r2SCAN meta-GGA gives Ba2OsBiO6 in R-3 (at 3 GPa) (remark: not the ground state) a net moment of 0.3 μB per atom.
r2SCANh gives La<sub>6</sub>IrO<sub>12</sub> in R-3 ([0001] axis strained uniaxially by +1.6%) a net moment of 0.2 μB per atom.
In experiments on unstrained FePd (alloy, Fm-3m), the saturation moment per atom is 1.685 μB (magnetic induction). DFT (PBEsol) predicts that FePd in I41/amd (+0.5% biaxial strain in the (001) plane) has a net moment of 1.6 μB per atom.
DFT (PBEsol) gives Rb2MnCl4 in I4/mmm a net moment of 0.0 μB per atom.